Calculated properties

DFT (r2SCAN) run on cubic Co3V (space group No. 221) finished: volume = 10.5 Å³/atom; vs experimental value: Co3V (P6/mmm): volume = 11.21 Å³/atom (diffraction)
optB86b-vdW run on orthorhombic AlTaSi (space group No. 31), periodic 2/2 multilayer (remark: doubtful: it includes the strain energy of another functional's geometry) finished: formation energy = -0.23 eV/atom
DFT (r2SCAN) run on tetragonal InHfN2 (space group No. 129), periodic 4/4 multilayer finished: density of states within about 0.4 eV of the Fermi level = 0.195 states/eV per atom
evGW@r2SCAN run on orthorhombic InScN2 (space group No. 65), periodic 1/1 multilayer finished: computed band gap = 2.50 eV
DFT (r2SCAN) run on Ni2CuAuSn8 (space group P4/mmm), 1 + 1 superlattice finished: density of states within about 0.4 eV of the Fermi level = 0.394 states/eV per atom
DFT (PBEsol) run on orthorhombic SnSeS (space group No. 24), periodic 1/1 multilayer (remark: doubtful: two programs disagree under PBEsol) finished: volume = 28.7 Å³/atom
DFT (r2SCAN) run on monoclinic Li2RbTlTeSe (space group No. 6), periodic 2/2 multilayer finished: computed band gap = 1.83 eV
DFT (PBEsol) run on hcp lutetium finished: density of states within about 0.4 eV of the Fermi level = 1.469 states/eV per atom
DFT (r2SCAN) run on BaPt2Cu2Au (space group Cccm) finished: volume = 18.9 Å³/atom
DFT (r2SCAN) run on tetragonal gallium(III) telluride (space group No. 109) finished: formation energy = -0.39 eV/atom; vs experimental value: Ga2Te3 (α, F-43m): formation enthalpy = -239 kJ/mol
DFT (r2SCAN) run on tetragonal MnTaO2F4 (space group No. 123), periodic 1/1 multilayer finished: computed band gap = 0.00 eV
PET-MAD-S 1.6 (machine-learned potential) run on trigonal Al2InNP2 (space group No. 156) finished: volume = 18.6 Å³/atom